First-principles data

1. Ag5SbS4 (Cmc21): r²SCAN+D4 a-axis length 7.778 Å, b lattice parameter 12.322 Å, c lattice constant 8.634 Å [lab value: a = 7.873, b = 12.467, c = 8.583 Å (diffraction, on the paper's own axes)]
2. PrRu₄P₁₂ (Im3̄): rev-vdW-DF2 formation energy per atom -0.69 eV/atom
3. TlCl (Pm-3m): vdW-DF2 formation energy per atom -1.27 eV/atom [lab value: formation enthalpy -204 kJ/mol (cubic, 298 K)]
4. 3C-GaP, on the r2SCAN+D4 structure: DFT-r2SCAN high-frequency dielectric constant 9.30 [lab value: electronic permittivity 9.11 (300 K)]
5. double perovskite La₂MgTiO₆, on the r2SCAN structure: r²SCAN with independent particles and HSE06's gap, at long wavelengths n 2.11, double refraction 0.0263
6. NiAs-type AuSn: LAK average volume per atom 25.2 Å^3/atom [lab value: volume 22.35 Å³/atom (diffraction)]
7. HgIn₂S₄ thiospinel: PBE0 a-axis length 10.918 Å [lab value: a = 10.83 Å (spinel)]
8. hcp Mg: r²SCAN, Reuss's bound at 300 K bulk modulus K 37 GPa [lab value: bulk modulus 35.4 GPa (isothermal)]
9. YAB (YAl₃(BO₃)₄): DFT-HSE06 computed smallest direct band-gap energy Eg,dir 7.45 eV [lab value: optical gap 7.29 eV (vacuum-ultraviolet transmission cutoff)]
10. C14 ScMn₂: PBE0 spin contribution to the Mn magnetic moment 4.17 μB
11. EuZn₂P₂ (P3̄m1): RPBE sound velocity, longitudinal 4.49 km s⁻¹, shear-wave speed 2.68 km s⁻¹, Debye temperature TD 321 K
12. paraguanajuatite (Bi₂Se₃): DFT-PBEsol a-axis length 4.132 Å, c lattice constant 28.539 Å [lab value: a = 4.143, c = 28.636 Å (rhombohedral alpha, hexagonal setting)]
13. SmAlO₃ perovskite: MS2 average volume per atom 10.3 Å^3/atom [lab value: volume 10.46 Å³/atom (diffraction)]
14. RhSi (P2₁/c): rVV10 a-axis length 4.631 Å, b lattice parameter 4.619 Å, c lattice constant 5.681 Å, interaxial angle β 114.40 ° [lab value: a = 4.589, b = 4.573, c = 5.524 Å (powder, on the paper's own axes)]
15. half-Heusler HfCoSb: DFT-r2SCAN computed VBM–CBM gap 1.30 eV
16. BaGa₄Se₇ (Pc): HSE06+D3 computed smallest direct band-gap energy Eg,dir 2.67 eV [lab value: band gap 2.73 eV]
17. sanmartinite (ZnWO₄): r²SCAN0 (remark: of the electrons alone, at long wavelengths) n 2.07, double refraction 0.132 [lab value: refractive index 2.19 (single crystal, at 633 nm)]
18. zinc blende GaAs (F4̄3m): PBE0 highest Γ phonon frequency (with NAC) 293 1/cm, zone-center LO phonon frequency 293 1/cm [lab value: zone-centre LO phonon 292 cm⁻¹ (298 K, low electron density limit, Raman scattering)]
19. chalcopyrite CuInS₂ (I4̄2d): r²SCAN0 (remark: the highest polar mode's) Γ-point TO mode frequency 334 1/cm
20. Lu₅Sn₃ (P6₃/mcm): DFT-r2SCAN formation energy per atom -0.74 eV/atom
21. α-MoSi₂ (I4/mmm): OFR2 a-axis length 3.198 Å, c lattice constant 7.810 Å [lab value: a = 3.197 Å (tetragonal)]
22. Yb₂CdS₄ (Fd3̄m): OFR2 a-axis length 11.034 Å [lab value: a = 11.04 Å (spinel)]
23. CsSbS₂ (P2₁/c): B3LYP (remark: it relaxed far from the starting structure) computed smallest direct band-gap energy Eg,dir 3.22 eV
24. CsGdCdSe₃ (Cmcm), on the r2SCAN+rVV10 structure: mBJ computed smallest direct band-gap energy Eg,dir 1.65 eV [lab value: band gap 2.6 eV (single crystal, (010) face)]